| formula | space group | case | experiment | functional | remark | result |
|---|---|---|---|---|---|---|
| ZrW2CrN2 | P4mm | - | - | MACE-MPA-0 (machine-learned potential) | - | bulk modulus 291 GPa |
| RbLiTiF6 | P312 | - | - | vdW-DF-C09 | - | volume 16 Å³ per atom |
| AsCl3 | R-3 | - | - | MACE-MPA-0+D3(BJ) (machine-learned potential) | - | volume 33 Å³ per atom |
| LiGaSe2 | P-4m2 | - | LiGaSe2 (Pna21): band gap = 3.13 eV (295 K, optical transmittance) | r2SCAN0 | - | calculated smallest direct gap 3.300 eV |
| C8H8N2Se2 | C2/c | 3 GPa | - | TASK | - | mean electron effective mass 1.02 electron masses |
| Cd3SiS2F6 | P-3m1 | - | - | SevenNet-l3i5+D3(BJ) (machine-learned potential) | - | formation energy -2.0 eV per atom |
| Sc2ZrO | P6_3/mmc | - | - | HSEsol | - | density of states within about 0.2 eV of the Fermi level 0.592 states/eV per atom |
| FeCo2Pt | P4/mmm | - | - | vdW-DF-cx | - | density of states within about 0.2 eV of the Fermi level 1.045 states/eV per atom; mean Fermi velocity 3.148 10⁵ m/s; spin polarisation near the Fermi level -43.09 %; largest spin moment on one atom 2.703 μB |
| ordered Sn0.5Ge0.5SSe | - | two-dimensional structure | - | HSEsol | - | ionization potential 6.6 eV |
| B2 LuZn | - | - | - | PBEsol+D3(BJ) | - | density of states within about 0.2 eV of the Fermi level 0.865 states/eV per atom; mean Fermi velocity 3.901 10⁵ m/s |
| KZnP | P-6m2 | - | - | optB88-vdW | - | formation energy -0.6 eV per atom |
| ZrO2 | Pca21 | -1.5% biaxial strain in the (010) plane | - | r²SCAN | doubtful | mean electron effective mass 1.86 electron masses |
| C4H6I2N2Zn | Cmcm | 2 GPa | C4H6I2N2Zn (Cmcm) at ambient pressure: volume = 17.37 Å³/atom (220 K, diffraction) | LDA | - | volume 14 Å³ per atom |
| Na3Mn2BiO6 | C2 | +2.25% (001) biaxial strain | - | DD-r2SCANH | - | calculated band gap 2.6 eV |
| SrNiSO6 | P312 | - | - | GGA-PBEsol | - | lowest optical phonon at the zone centre (negative if imaginary) 129.9 cm⁻¹ |
| SmCoSi | P4/nmm | - | - | PBEsol+SOC | - | density of states within about 0.2 eV of the Fermi level 3.191 states/eV per atom; largest spin moment on one atom 5.436 μB; largest orbital moment on one atom, in size 1.702 μB |
| C12H14N2O2Se4 | P21/c | - | - | DSH+SOC | - | calculated smallest direct gap 2.891 eV |
| ordered In0.5Ga0.5AlO3 | Cm | - | - | LDA | - | calculated band gap 2.5 eV |
| Cs2BaZn2S4 | C2/m | - | - | GGA-PBEsol | - | formation energy -1.3 eV per atom |
| SrPbTeO6 | P312 | same cell size and shape as SrSnTeO6 | - | GGA-PBEsol | - | calculated smallest direct gap 2.253 eV |
| TlAsP2S6 | P2_1 | - | - | GGA-PBEsol | - | volume 23 Å³ per atom |
| TiAlN2 | Cm | - | - | r2SCAN-L | - | calculated band gap 0.0 eV |
| wolframite-type NiMoO4 | P2/c | -2% biaxial strain in the (001) plane | unstrained NiMoO4 (C2/m): ordered moment = 1.45 μB (for Ni, 1.5 K, neutron powder diffraction) | GGA-PBEsol | - | largest spin moment on one atom 1.420 μB; energy relative to the unstrained cell 7.772 meV/atom; mean in-plane stress, positive in tension -5.878 GPa |
| CeBiTe | P4/nmm | -3% biaxial strain in the (100) plane | - | GGA-PBEsol | - | net magnetic moment 0.2 μB per atom |